With r2SCAN, we obtain for ScRuFe2O6 (space group R3) a total magnetic moment per atom of 0.10 μ_B/atom.

With PBE, we obtain for RuPbGeTaO6 (space group F-43m) a total magnetic moment per atom of 0.10 μ_B/atom.

Calculations on Fe2IrPtNi4 (space group Pmm2) with PBEsol yield a total magnetic moment per atom of 1.14 μ_B/atom.

With vdW-DF2, we obtain for Mn2ZnS3 (space group C2/c) (remark: not the ground state) a total magnetic moment per atom of 1.50 μ_B/atom.

With PBE, we obtain for Na3FeO4 (space group Pmn21) (+1.6% (001) biaxial strain, out-of-plane dimension fixed) a total magnetic moment per atom of 0.38 μ_B/atom.

Calculations on Li2Cr3TeO8 (space group R-3m) (+2.25% (10-10) biaxial strain, out-of-plane dimension fixed) with mBJ yield a total magnetic moment per atom of 0.57 μ_B/atom.

Calculations on VSnS4 (space group Cmmm) (under 3 GPa) with SCAN yield a total magnetic moment per atom of 0.18 μ_B/atom.

Calculations on Y3TiO6 (space group P-62m) with r2SCAN yield a total magnetic moment per atom of 0.09 μ_B/atom.

With PBE, we obtain for CrNiAs6P2 (space group P-31c) a total magnetic moment per atom of 0.00 μ_B/atom.

With SCAN, we obtain for L12 Ni3Fe (space group Pm-3m) a total magnetic moment per atom of 1.33 μ_B/atom. In the lab, it shows a saturation moment per atom of 1.183 μB (magnetic induction).

Calculations on K3Co2NiF9 (space group R-3m) with PBE+U yield a total magnetic moment per atom of 0.53 μ_B/atom.

Calculations on Zr3Co3GeSi2 (space group P-62m) with PBE (remark: doubtful) yield a total magnetic moment per atom of 0.11 μ_B/atom.

With PBE, we obtain for Rb4VS4 (space group P-43m) a total magnetic moment per atom of 0.11 μ_B/atom.

With PBE, we obtain for Rb4FeSbCl12 (space group P4/mmm) (-1% (001) biaxial strain) a total magnetic moment per atom of 0.28 μ_B/atom.

With PBE, we obtain for CoGa2O4 (space group Fd-3m) (uniaxially strained by +2% along [110], zero transverse strain) a total magnetic moment per atom of 0.00 μ_B/atom.

With r2SCAN, we obtain for alpha-Co (space group P63/mmc) a total magnetic moment per atom of 1.74 μ_B/atom. When Co (P63/mmc) is measured, the saturation moment per atom is 1.715 μB (hexagonal, near 0 K).